crystal, symmetry, case, functional, remark, result, experiment
Pt2Mo-type VNi2, Immm, +2% uniaxial strain along [001], MEAM (force field), doubtful: it relaxed to a cell whose proportions differ from the given one's by over 8%; without LO-TO splitting, highest Γ-point phonon frequency 380 cm^-1, -
lanthanum yttrium scandium oxide (La2YScO6), R3, -, rVV10, -, harmonic mean of the directional hole effective masses 1.566 m₀, -
intermetallic Mn2OsSn, F-43m, -, SCAN, -, net magnetic moment μ 2.00 Bohr magnetons per atom, -
Ga3PAs2, I-4m2, +1.2% biaxial strain parallel to (001), r²SCAN, -, computed smallest valence-to-conduction band gap at the same k-point 1.184 eV, -
intermetallic V3MoW, Cmcm, -, optB88-vdW, -, DOS within ~0.4 eV of E_F 1.071 states/eV per atom, -
cesium beryllium phosphide (CsBe4P3), P4/mmm, "ε_[100] = +2%, uniaxial", GAM, -, "energy difference ΔE with respect to the unstrained lattice 2.888 meV per atom; σ (uniaxial, tension positive) 2.752 GPa", -
GaAsSe4, P-42c, -, rVV10, without LO-TO splitting, highest Γ-point phonon frequency 284 cm^-1, -
rocksalt SrS, Fm-3m, "ε_[111] = +0.8%, uniaxial", AM05, -, atomic volume 27.3 Å^3/atom, unstrained SrS (Fm-3m): volume 27.26 Å³/atom (diffraction)
MgTiRhAl, F-43m, -, TPSSh, -, computed energy band gap 1.15 eV, -
BaSrZnMoO6, F-43m, -, r²SCAN, without LO-TO splitting, highest Γ-point phonon frequency 807 cm^-1, -
MoP2, Cmc21, -1% biaxial strain in the (100) plane, r²SCAN, -, DOS within ~0.2 eV of E_F 0.166 states/eV per atom; energy difference ΔE with respect to the unstrained lattice 3.891 meV per atom; mean in-plane stress (negative in compression) -4.244 GPa, -
Pb2CaMoO6, C2/m, -, N12, -, atomic volume 13.9 Å^3/atom, -
AlPS4, I-4, -, LDA, -, lowest zone-center optical phonon frequency (negative if imaginary) 111.3 cm^-1, -
ordered In0.75Ga0.25As0.75Sb0.25, R3m, -, PBEsol, -, elastic constant C44 24.00 GPa; Poisson's ratio from the Hill-averaged bulk and shear moduli 0.285; calculated Vickers hardness (empirical relation) 4.130 GPa; polycrystalline longitudinal sound velocity 4.037 km/s; transverse acoustic velocity v_T in polycrystalline form 2.213 km/s; elastic Debye temperature θ_D 241.2 K, -
BaCaF4, Cmc21, -, r²SCAN, -, mass density 3.984 g cm⁻³; average nearest-neighbor distance ⟨d_NN⟩ 2.287 Å; unit cell dimension a 4.384 Å; cell length b 16.14 Å; c lattice constant 5.971 Å; average Ca-site bond length (6 nearest neighbors) 2.238 Å, -
calcium scandium lithium sulfide (CaScLiS3), C2/m, -, PBEsol, -, transverse acoustic velocity v_T in polycrystalline form 3.849 km/s; elastic Debye temperature θ_D 478.3 K, -